1. RuAuP (F-43m): DFT-PBEsol volume 15.3 Å³/atom
2. Ti5In4Ga (P4/mmm), -1.5% uniaxial strain along [110]: DFT-PBEsol volume 17.6 Å³/atom
3. Pd7Ge (Fm-3m): DFT-PBEsol volume 14.5 Å³/atom
4. Ta3Ni4 (I4/mmm): DFT (r2SCAN) volume 13.7 Å³/atom
5. Ga4TaNb3O16 (C2), uniaxial strain ε = -2.4% along [001]: hybrid DFT (HSE06) volume 10.4 Å³/atom
6. Hf4RhCu (Cmmm): r2SCAN+rVV10 volume 18.3 Å³/atom
7. Cu7Ag (P-6m2): GFN1-xTB (tight binding) volume 14.6 Å³/atom
8. ZrCu3S4 (P-43m), (001) in-plane biaxial strain of -1%: DFT-PBEsol volume 20.0 Å³/atom
9. MgPd5Ag2 (I4/mmm): MS1 volume 15.4 Å³/atom
10. Heusler UNi2Sn: CHGNet 0.3.0 (machine-learned potential) volume 16.9 Å³/atom; vs experiment: volume 17.05 Å³/atom (diffraction)
11. CoAg4Al3 (R3m), ferromagnetic order: DFT (r2SCAN) volume 15.5 Å³/atom
12. MgMnZn2N (P4/mmm): LAK (remark: not the ground state; doubtful) volume 15.2 Å³/atom
13. Mo2Au (I4/mmm): PET-OMAD-S (machine-learned potential) volume 15.7 Å³/atom
14. GaB2NSb2 (P3m1): DFT-PBEsol volume 16.0 Å³/atom
15. Na2H4InO4Br (P4/nmm): DFT (r2SCAN) volume 13.5 Å³/atom
16. MgCdS2 (Pmc21): AM05 volume 24.2 Å³/atom